First-principles data

ε-InSe in P-6m2, +1.5% uniaxial strain along [11-20] by vdW-DF3-opt2 => E_strained − E_unstrained 0.993 meV per atom, axial stress under uniaxial loading (tensile positive) 0.743 GPa
HfZrPt2S8 in C2/m by r2SCAN (remark: doubtful) => directionally averaged hole effective mass (harmonic mean) 0.890 m_e
In4AlAs3Sb2 in R3m, +1.5% (0001) biaxial strain, out-of-plane dimension fixed by MACE-MPA-0 (machine-learned potential) => lowest q = 0 optical phonon frequency ν_opt (minus sign if imaginary) 27.17 cm-1
hexagonal Co2Ge in P63/mmc by HSE06 => calculated bandgap energy 0.0 eV; vs measured: band gap = 0 eV (hexagonal, metallic, no gap)
Cd2Hg2ZnSe5 in Cm by LDA => ΔHf -0.4 eV atom⁻¹
W2MoS6 in Cm, -1.2% (001) biaxial strain by r²SCAN+D3(BJ) => distance from sulfur to the furthest atom in its first coordination sphere 2.412 angstrom, strain perpendicular to the (001) plane 0.330 %
BeZnS2 in P-4m2, -1.5% axial strain in the [001] direction by PET-OMat-S (machine-learned potential) => lattice thermal conductivity at room temperature, averaged over x, y and z 25.66 W/(m K), κL (⊥ c, 300 K) 29.01 W/(m K), lattice thermal conductivity in the c direction at room temperature 18.98 W/(m K), directionally averaged lattice thermal conductivity at room temperature without isotope scattering 28.25 W/(m K)
LiFeSn2O6 in R3 by MACE-MPA-0 (machine-learned potential) (remark: not the ground state) => elastic tensor component C44 57.41 GPa, Poisson's ratio from the Hill-averaged bulk and shear moduli 0.289, polycrystalline longitudinal sound velocity 6.160 km/s, S-wave velocity of the polycrystalline material 3.356 km/s, Debye temperature derived from elastic moduli 492.5 K
IrIn2 in C2/m by MACE-MPA-0 (machine-learned potential) => lowest q = 0 optical phonon frequency ν_opt (minus sign if imaginary) 69.54 cm-1
AlB2-type CaSi2 in P6/mmm, pressure: 10 GPa by r2SCAN (remark: without LO-TO splitting) => ω_max(Γ) 487 cm-1; vs measured: CaSi2 (layered Zintl phase, R-3m) at ambient pressure: highest zone-centre phonon = 415 cm⁻¹ (powder, Raman spectroscopy)
Al3InP4 in Cm by PET-OMAD-S (machine-learned potential) => mean atomic volume 22 Å^3/atom
RbH2SI in Pmma by PBEsol => directionally averaged hole effective mass (harmonic mean) 1.122 m_e, G_VRH 2.87 GPa, Young's modulus E in the Hill approximation 7.70 GPa, frequency of the highest optical mode at Γ in the computed cell 2361 cm-1, Poisson's ratio from the Hill-averaged bulk and shear moduli 0.340, polycrystalline longitudinal sound velocity 2.127 km/s
YScIn2N4 in P4mm, -2% biaxial strain in the (001) plane by r2SCAN => lowest q = 0 optical phonon frequency ν_opt (minus sign if imaginary) 109.4 cm-1
ordered Hf0.5Ti1.5P in I4mm by PBEsol => mean atomic volume 15 Å^3/atom
As4Se5 in P21/m by MS0 => calculated Eg (direct) 1.468 eV
BaSr2CaSeS3 in Pm by AM05 => calculated bandgap energy 2.1 eV
CdHg2Zn2Se5 in R3m, +1.2% (0001) biaxial strain by Stillinger-Weber (force field) => lowest q = 0 optical phonon frequency ν_opt (minus sign if imaginary) 29.60 cm-1
CsKNaAs in P-3m1 by MACE-MPA-0 (machine-learned potential) => G_VRH 6.35 GPa, Young's modulus E in the Hill approximation 15.59 GPa, elastic tensor component C11 26.58 GPa, elastic tensor component C12 9.70 GPa, elastic tensor component C13 5.16 GPa, elastic tensor component C33 8.39 GPa
IrPtGe4 in P4/mmm by optB88-vdW => lowest q = 0 optical phonon frequency ν_opt (minus sign if imaginary) 78.46 cm-1
Pt5InSi in P4/mmm by r2SCAN => ΔHf -0.6 eV atom⁻¹
Cu2InN in R-3m by LDA => near-Fermi-level density of states (DOS, window half-width ≈ 0.2 eV) 0.505 states/eV per atom, mean magnitude of the group velocity on the Fermi surface 5.663 10⁵ m/s
PbZn3Se2Te2 in Pm by r²SCAN+SOC (remark: doubtful: it includes the strain energy of another functional's geometry) => ΔHf -0.5 eV atom⁻¹
Cd6Be2Se5Te3 in P3m1 by PBEsol => lowest q = 0 optical phonon frequency ν_opt (minus sign if imaginary) 15.98 cm-1
ScZn3InO6 in R3m by r²SCAN+rVV10 => directionally averaged hole effective mass (harmonic mean) 1.121 m_e